First-principles data

DFT (PBEsol) run on HfZr3O8 (I-42m), at 6 GPa finished: lowest optical-branch frequency at the BZ center (negative for an imaginary mode) = 106.8 cm⁻¹
DFT (r2SCAN) run on tetragonal InTe, +6.75% shear strain between [001] and [100] finished: calculated minimum direct band gap = 0.209 eV; vs observed: unstrained InTe (I4/mcm): band gap 0.22 eV (polycrystal, optical absorption)
DFT (PBEsol) run on 6H-ZnS, +1.6% biaxial strain in the (0001) plane finished: perpendicular strain ε⊥ along the (0001) normal = -1.019 %
DFT (PBEsol) run on FeIr3Sn4 (R3, #146), +1.6% biaxial strain in the (0001) plane (remark: not the ground state) finished: perpendicular strain ε⊥ along the (0001) normal = -2.486 %
DFT (PBEsol) run on ScCu2InO4 (C2/m, #12), +3% uniaxial strain along [001] finished: V/N = 13 Å3/atom
DFT (r2SCAN) run on antiperovskite Y3InC, +2.4% biaxial strain in the (110) plane finished: lowest optical-branch frequency at the BZ center (negative for an imaginary mode) = 85.39 cm⁻¹
DFT (r2SCAN) run on TiSn3S8, sheet finished: electron affinity χ = 6.0 eV
PBE+U run on Y4V3SnO14 (R-3m) finished: largest single-site spin moment (m_max) = 1.020 μ_B
DFT-LDA run on LiF (Fm-3m), at 10 GPa finished: calculated band-gap energy = 10.8 eV; vs observed: LiF (Fm-3m) at ambient pressure: band gap 14.4 eV
DFT (PBE) run on body-centered cubic Zr, at 0.5 GPa finished: D(E) averaged from about 0.2 eV below to about 0.2 eV above EF = 1.806 states/eV per atom, mean Fermi velocity ⟨vF⟩ = 4.032 10⁵ m/s
PBEsol+U run on Sr2ZrTiO6 (P4/mmm) finished: V/N = 13 Å3/atom
DFT (PBEsol) run on MgTiNi2Bi2 (R3m, #160), +2% biaxial strain in the (0001) plane, other dimensions held (remark: doubtful: the gap is so narrow that the bands may be crossed or inverted) finished: calculated minimum direct band gap = 0.314 eV
DFT (r2SCAN) run on trigonal K3NaCr2O8, -3% uniaxial strain along [0001] finished: calculated minimum direct band gap = 3.132 eV
PBE+D3(BJ) run on Mo4S7Se (Cm, #8), +0.8% biaxial strain in the (100) plane finished: V/N = 18 Å3/atom
DFT (r2SCAN) run on Al2PAs (P3m1, #156), -1% biaxial strain in the (0001) plane (remark: without LO-TO splitting) finished: highest Γ-point phonon frequency = 474 cm⁻¹
HSE06@PBE run on RbAuC2N2 (R-3), -0.8% biaxial strain in the (0001) plane finished: calculated band-gap energy = 4.2 eV